- rhombohedral CdHgSSe [#160]: GGA-PBE mean atomic volume 28.3 Å^3/atom
- monoclinic InCu7O4 (indium copper oxide) [#12], +1.5% biaxial strain in the (001) plane: r²SCAN mean atomic volume 14.3 Å^3/atom
- rutile F2Mg: PET-MAD-S 1.6 (machine-learned potential) formation energy from the elements -3.86 eV per atom; vs expt.: formation enthalpy = -1102 kJ/mol (sellaite, 298 K)
- BrFePZn, 2D slab: GGA-PBEsol (remark: not the ground state) magnetic moment 0.71 Bohr magnetons per atom
- cubic CsPbI3 (cesium lead iodide) [#221]: PET-OMat-S (machine-learned potential) longitudinal sound speed in the polycrystalline material 2.280 km s⁻¹, transverse wave speed cT in a polycrystalline solid 1.193 km s⁻¹, θD^el 106.2 K
- CsCl-type MnRh, +1% biaxial strain in the (001) plane: GGA-PBEsol mean atomic volume 13.4 Å^3/atom; vs expt.: unstrained MnRh (Pm-3m): volume = 14.20 Å³/atom (diffraction)
- orthorhombic ZrTiV2Si4 (zirconium titanium vanadium silicide) [#25]: DFT-LDA density of states within about 0.2 eV of the Fermi energy 0.601 states/eV per atom
- tetragonal ordered AlP0.5As0.5 [#115], +1% uniaxial strain along [110]: GGA-PBEsol lattice parameter a 3.957 angstrom, unit cell dimension c 11.10 angstrom, calculated density 3.055 g cm⁻³, mean distance to the closest neighbouring atom 2.409 angstrom, d_min(P–first shell) 2.387 angstrom, first-shell P bond distance (max.) 2.388 angstrom
- trigonal intermetallic FeCo3 [#164], P-3m1 order with 25% unlike pairs: MACE-MPA-0 (machine-learned potential) formation energy from the elements 0.05 eV per atom
- orthorhombic Hf3O8Si [#65], Pmmn order: SevenNet-0 (machine-learned potential) formation energy from the elements -3.25 eV per atom
- rhombohedral KCu3O2 (potassium copper oxide) [#166]: MACE-MPA-0 (machine-learned potential) formation energy from the elements -0.69 eV per atom
- L12 Ir3Zr, +0.5% biaxial strain in the (001) plane: GGA-PBE density of states within about 0.2 eV of the Fermi energy 0.714 states/eV per atom, average band velocity magnitude at EF 4.965 10⁵ m/s, total energy per atom referenced to zero strain 0.946 meV per atom, average in-plane stress (tensile positive) 1.939 GPa